DFT results

With PET-OMat-S (machine-learned potential), we obtain for Zn4LaCa (Imm2) a volume of 22.1 Å³ per atom. With PBEsol, we obtain for Nb2SrKO6 (P4/mmm) a phonon-limited resistivity at 300 K of 12.3 μΩ cm. With PBEsol, we obtain for KRbH2Cl4 (I422) a mean electronic relative permittivity of 2.574, a long-wavelength refractive index (mean over directions) of 1.604 and a birefringence (extraordinary less ordinary index) of -0.131. Calculations on In2KCsO2 (Cm) with r²SCAN yield a density of 4.636 g/cm³, a mean distance to the nearest neighbour of 2.439 Å, a lattice constant a of 13.99 Å, a lattice constant b of 3.569 Å, a lattice constant c of 6.459 Å and a β of the conventional cell of 105.6 °. Calculations on PbAlBHfSe6 (R3) with PBEsol yield a calculated band gap of 1.21 eV. Calculations on InIr2Y2 (Immm) (ε_biax = -3% in the (100) plane) with LDA yield a volume of 19.9 Å³ per atom. With r²SCAN, we obtain for copper indium sulfide (Pmn21) (remark: without LO-TO splitting) a highest zone-center phonon of 351 cm⁻¹. Experimentally, CuInS2 (I-42d) has a highest zone-centre phonon of 328 cm⁻¹ (infrared spectroscopy). With r²SCAN, we obtain for Pd2ZrAg (P4/mmm) (in the MgZrPd2 lattice) a calculated band gap of 0.00 eV. Calculations on Hg2PdRb2Cl8 (C2/m) (strained +0.75% in shear between [010] and [001]) with PBEsol yield a mean electronic relative permittivity of 3.485 and a long-wavelength refractive index (mean over directions) of 1.867. With SCAN+rVV10, we obtain for CsClF6 (R-3m) (-1% strain applied along the [11-20] axis) a volume of 16.6 Å³ per atom. Calculations on PdNiIr4La4 (C2/m) with PBEsol yield a volume of 20.8 Å³ per atom. Calculations on CaZrHf2O7 (C2) with MACE-MPA-0 (machine-learned potential) yield a volume of 15.9 Å³ per atom. With r²SCAN, we obtain for Zn3Au2CuPd6 (Cmmm) (at 20 GPa) a longest distance from Pd to its first shell of neighbours of 3.068 Å and a change in volume of -9.079 %. Calculations on LiICl2 (P63/mmc) with PBEsol+D3(BJ) yield a hole mass (harmonic mean over directions) of 0.775 m_e. Calculations on RbCN (Pmmn) (in the KCN lattice) with r²SCAN yield a static dielectric constant of 3.6. Calculations on MoNa2O2Se2 (C2/c) with HSE06 (remark: doubtful: it relaxed to a cell whose proportions differ from the given one's by over 8%) yield a formation energy of -1.37 eV per atom. Calculations on Ti2Hf2O (P4/mmm) (+2% axial strain along [110] at fixed cross-section) with HSE06 yield a lowest optical phonon at the zone centre (negative if imaginary) of 111.7 cm⁻¹. With r2SCAN+D3(BJ), we obtain for Cu2VTeS3 (Cm) (-0.75% biaxial strain in the (001) plane) a volume of 21.6 Å³ per atom. Calculations on AgZn2Al (I-4m2) with r²SCAN yield a phonon-limited resistivity at 300 K of 8.4 μΩ cm. Calculations on Cu4LiRh (F-43m) with HSE06 yield a bulk modulus of 114 GPa. With r²SCAN, we obtain for monoclinic aluminum niobate (ε_biax = -2% in the (001) plane) a lattice constant a of 11.89 Å, a lattice constant b of 3.691 Å, a lattice constant c of 6.558 Å, a density of 4.449 g/cm³, a mean distance to the nearest neighbour of 1.834 Å and a shortest distance from O to its first shell of neighbours of 1.793 Å. In experiments on AlNbO4 (C2/m), a = 12.156, b = 3.735, c = 6.489 Å (X-ray powder diffraction, on the paper's own axes). Calculations on EuAgSeF (P4/nmm) (+3% uniaxial strain along [110]) with HSE06 (remark: doubtful) yield a calculated band gap of 1.25 eV. Experiment gives unstrained EuAgSeF (P4/nmm) a band gap of 2.11 eV (powder, diffuse reflectance spectroscopy). With PBEsol0, we obtain for In3Al2P2Sb3 (R3m) (+1.5% biaxial strain in the (0001) plane) a calculated band gap of 0.98 eV. Calculations on stannite ZnCu2SiTe4 (ε_biax = -2.4% in the (100) plane) with LDA (remark: doubtful: the gap is so narrow that the bands may be crossed or inverted) yield a calculated band gap of 0.11 eV. Experiment gives unstrained ZnCu2SiTe4 (stannite, I-42m) a band gap of 1.47 eV (300 K, direct). With r2SCAN-L, we obtain for RhRuZrAg (F-43m) a formation energy of -0.15 eV per atom. With HSE06+D3(BJ), we obtain for Pt2TaSSe5 (P3m1) (at 3 GPa) a calculated band gap of 0.00 eV. Calculations on β-oxalic acid (at 4 GPa) with MACE-MPA-0+D3(BJ) (machine-learned potential) yield a lowest optical phonon at the zone centre (negative if imaginary) of 25.96 cm⁻¹. Calculations on tin disulfide (Fd-3m) with TASK yield a calculated band gap of 2.13 eV. As measured, SnS2 (2H polytype, hexagonal layered, P-3m1) has a band gap of 2.25 eV (single crystal, 300 K, FTIR optical absorption). Calculations on HgCuAgGeSe4 (I-4) (ε_biax = +1% in the (100) plane) with N12 yield an energy relative to the unstrained cell of 0.710 meV/atom and a mean in-plane stress, positive in tension of 0.542 GPa. Calculations on RbCsBr2 (R-3m) with r²SCAN (remark: without LO-TO splitting) yield a highest zone-center phonon of 85 cm⁻¹. Calculations on GaLa7O12 (P1) with SevenNet-l3i5 (machine-learned potential) yield an elastic Debye temperature of 314.8 K. Calculations on Sr4TeSe3 (R-3m) with r2SCAN+D4 yield an electron effective mass of 0.38 electron masses.